Computed values

ScSbO4 [I41md] | r2SCAN | optical dielectric constant calculated with r2SCAN 4.24
Ti(SeO$_{3}$)$_{2}$ [Pa$\bar{3}$] | r2SCAN | optical dielectric constant calculated with r2SCAN 4.21
spinel ZnGa$_{2}$O$_{4}$ | r2SCAN | optical dielectric constant calculated with r2SCAN 3.84 [experiment: electronic permittivity = 3.78 (single crystal, infrared ellipsometry)]
Zn5OS4 [I-4] | r2SCAN | optical dielectric constant calculated with r2SCAN 5.39
La$_{3}$BiO$_{7}$ [Cmcm] | r2SCAN | optical dielectric constant calculated with r2SCAN 4.59
SrPb$_{4}$Te$_{5}$ [Immm] | r2SCAN | optical dielectric constant calculated with r2SCAN 16.60
Tl$_{5}$VO$_{5}$ [P1] | r2SCAN | optical dielectric constant calculated with r2SCAN 6.61
KNaTa$_{2}$O$_{6}$ [Fm$\bar{3}$m] | r2SCAN | optical dielectric constant calculated with r2SCAN 4.78
In$_{2}$Se$_{2}$S [P6$_{1}$] | r2SCAN | optical dielectric constant calculated with r2SCAN 6.42
La2ScAlO6 [P21/c] | r2SCAN | optical dielectric constant calculated with r2SCAN 4.55
Li$_{2}$MgZnAs$_{2}$ [P$\bar{4}$m2] | r2SCAN | optical dielectric constant calculated with r2SCAN 8.42
orthorhombic K₂NaTeSe₂Cl [Amm2] | r2SCAN | optical dielectric constant calculated with r2SCAN 4.06
InGa$_{2}$P$_{3}$ [Cmc2$_{1}$] | r2SCAN | optical dielectric constant calculated with r2SCAN 9.26
orthorhombic sodium gallium telluride NaGaTe₂ [Cmc2₁] | r2SCAN | optical dielectric constant calculated with r2SCAN 6.45
PbMgSi$_{2}$O$_{6}$ [C2/c] | r2SCAN | optical dielectric constant calculated with r2SCAN 3.45
CsGaTe$_{2}$ [C2/c] | r2SCAN | optical dielectric constant calculated with r2SCAN 5.21